Computed values

## AlCoCuNb (F4̄3m, No. 216)
PET-OMAD-S (machine-learned potential) results
longitudinal speed of sound in a polycrystal: 5.529 km/s
transverse speed of sound in a polycrystal: 2.392 km/s
elastic Debye temperature: 340.4 K

## ordered Ga₀.₂₅Sc₀.₂₅Al₀.₅N (Cm, No. 8)
GGA-PBEsol results
longitudinal speed of sound in a polycrystal: 9.372 km/s
transverse speed of sound in a polycrystal: 5.553 km/s
elastic Debye temperature: 869.6 K

## ordered Zr₀.₅Ti₀.₅VN (Pm, No. 6)
GGA-PBEsol results
longitudinal speed of sound in a polycrystal: 7.669 km/s
transverse speed of sound in a polycrystal: 4.206 km/s
elastic Debye temperature: 611.6 K

## MgCoGa (I4mm)
GGA-PBEsol results
longitudinal speed of sound in a polycrystal: 5.241 km/s
transverse speed of sound in a polycrystal: 3.073 km/s
elastic Debye temperature: 419.3 K

## KSSeY (C2/m, No. 12)
GGA-PBEsol results
remark: doubtful: it relaxed to a cell whose proportions differ from the given one's by over 8%
longitudinal speed of sound in a polycrystal: 4.441 km/s
transverse speed of sound in a polycrystal: 2.535 km/s
elastic Debye temperature: 279.8 K

## Ga4Se3S5 (P1)
GGA-PBEsol results
longitudinal speed of sound in a polycrystal: 3.393 km/s
transverse speed of sound in a polycrystal: 2.042 km/s
elastic Debye temperature: 238.3 K

## Ca₃F₈Hg (Pm3̄m, No. 221)
GGA-PBEsol results
longitudinal speed of sound in a polycrystal: 5.335 km/s
transverse speed of sound in a polycrystal: 2.680 km/s
elastic Debye temperature: 375.0 K

## ordered Ba₀.₅Sr₀.₅Si₂ (Immm, No. 71)
GGA-PBEsol results
longitudinal speed of sound in a polycrystal: 4.785 km/s
transverse speed of sound in a polycrystal: 2.660 km/s
elastic Debye temperature: 308.2 K

## CGe₅PbSi (Pmm2, No. 25)
GGA-PBEsol results
longitudinal speed of sound in a polycrystal: 4.568 km/s
transverse speed of sound in a polycrystal: 2.628 km/s
elastic Debye temperature: 315.4 K

## CHf₂N₂Nb (Imm2, No. 44)
GGA-PBEsol results
longitudinal speed of sound in a polycrystal: 6.612 km/s
transverse speed of sound in a polycrystal: 3.887 km/s
elastic Debye temperature: 570.4 K

## Ir6Zn3Al2Ga (Immm)
GGA-PBEsol results
longitudinal speed of sound in a polycrystal: 5.134 km/s
transverse speed of sound in a polycrystal: 2.772 km/s
elastic Debye temperature: 387.9 K

## BrS₂Sb₂ScSe₂ (C2/m, No. 12)
GGA-PBEsol results
longitudinal speed of sound in a polycrystal: 3.458 km/s
transverse speed of sound in a polycrystal: 2.016 km/s
elastic Debye temperature: 230.2 K

## Eu₄Pt (P2/m, No. 10)
GGA-PBEsol results
longitudinal speed of sound in a polycrystal: 2.103 km/s
transverse speed of sound in a polycrystal: 1.146 km/s
elastic Debye temperature: 115.8 K

## ordered BaGa₂Te₂.₅Se₁.₅ (Pm, No. 6)
GGA-PBEsol results
longitudinal speed of sound in a polycrystal: 2.887 km/s
transverse speed of sound in a polycrystal: 1.626 km/s
elastic Debye temperature: 170.0 K

## Os₂PbTi (Fm3̄m, No. 225)
HSE results
longitudinal speed of sound in a polycrystal: 4.955 km/s
transverse speed of sound in a polycrystal: 2.674 km/s
elastic Debye temperature: 352.5 K

## AgBiCa (F4̄3m, No. 216)
PET-OMAD-S (machine-learned potential) results
longitudinal speed of sound in a polycrystal: 3.254 km/s
transverse speed of sound in a polycrystal: 1.779 km/s
elastic Debye temperature: 197.1 K
lab value: AgBiCa (P63mc): Debye temperature 185 K (single crystal, calorimetric, low-temperature Cp/T fit with T^3 and T^5 terms)

## AgBa₃Cu₂O₆ (C2/m, No. 12)
GGA-PBEsol results
longitudinal speed of sound in a polycrystal: 5.132 km/s
transverse speed of sound in a polycrystal: 2.838 km/s
elastic Debye temperature: 379.6 K

## ordered Na₀.₅Li₂.₅H₂At (C222, No. 21)
GGA-PBEsol results
longitudinal speed of sound in a polycrystal: 3.292 km/s
transverse speed of sound in a polycrystal: 1.889 km/s
elastic Debye temperature: 250.7 K

## ordered In₂.₅Ga₀.₅Te₂ (C2/m, No. 12)
GGA-PBEsol results
longitudinal speed of sound in a polycrystal: 3.121 km/s
transverse speed of sound in a polycrystal: 1.750 km/s
elastic Debye temperature: 189.3 K

## AgEu₂Mg (Amm2, No. 38)
GGA-PBEsol results
longitudinal speed of sound in a polycrystal: 2.593 km/s
transverse speed of sound in a polycrystal: 1.377 km/s
elastic Debye temperature: 149.5 K

## Zr4AgCu (Cmmm)
GGA-PBEsol results
longitudinal speed of sound in a polycrystal: 4.793 km/s
transverse speed of sound in a polycrystal: 2.388 km/s
elastic Debye temperature: 295.3 K

## AlCoZnZr (F4̄3m, No. 216)
PET-OMat-S (machine-learned potential) results
longitudinal speed of sound in a polycrystal: 5.365 km/s
transverse speed of sound in a polycrystal: 2.573 km/s
elastic Debye temperature: 349.0 K

## BaC₃Ca₂N₆ (C2/m, No. 12)
GGA-PBEsol results
longitudinal speed of sound in a polycrystal: 5.477 km/s
transverse speed of sound in a polycrystal: 2.391 km/s
elastic Debye temperature: 319.6 K

## ordered CaGeTe₁.₅Se₀.₅ (Pm, No. 6)
GGA-PBEsol results
longitudinal speed of sound in a polycrystal: 4.092 km/s
transverse speed of sound in a polycrystal: 2.371 km/s
elastic Debye temperature: 259.4 K

## Fe₄MgTi (F4̄3m, No. 216)
EAM (force field) results
longitudinal speed of sound in a polycrystal: 6.653 km/s
transverse speed of sound in a polycrystal: 3.585 km/s
elastic Debye temperature: 493.6 K

## Sc2Zr2O7 (Fd-3m)
MACE-MPA-0 (machine-learned potential) results
longitudinal speed of sound in a polycrystal: 7.411 km/s
transverse speed of sound in a polycrystal: 3.931 km/s
elastic Debye temperature: 563.9 K

## Pt7Ag (Fm-3m)
EAM (force field) results
longitudinal speed of sound in a polycrystal: 4.204 km/s
transverse speed of sound in a polycrystal: 1.782 km/s
elastic Debye temperature: 243.1 K

## AgCuSi (F-43m)
SevenNet-l3i5 (machine-learned potential) results
longitudinal speed of sound in a polycrystal: 4.561 km/s
transverse speed of sound in a polycrystal: 2.001 km/s
elastic Debye temperature: 263.3 K

## half-Heusler AsHfIr
MACE-MPA-0 (machine-learned potential) results
longitudinal speed of sound in a polycrystal: 4.492 km/s
transverse speed of sound in a polycrystal: 2.112 km/s
elastic Debye temperature: 264.5 K

## ordered In₀.₅Al₀.₅P₀.₇₅Sb₀.₂₅ (Amm2, No. 38)
GGA-PBEsol results
longitudinal speed of sound in a polycrystal: 5.150 km/s
transverse speed of sound in a polycrystal: 2.811 km/s
elastic Debye temperature: 320.0 K

## ordered GaAlSTe₁.₅Se₀.₅ (P1, No. 1)
GGA-PBEsol results
longitudinal speed of sound in a polycrystal: 3.388 km/s
transverse speed of sound in a polycrystal: 2.020 km/s
elastic Debye temperature: 221.7 K

## ordered CuIn₀.₅Al₀.₅SeS (P1, No. 1)
GGA-PBEsol results
longitudinal speed of sound in a polycrystal: 4.798 km/s
transverse speed of sound in a polycrystal: 2.397 km/s
elastic Debye temperature: 290.6 K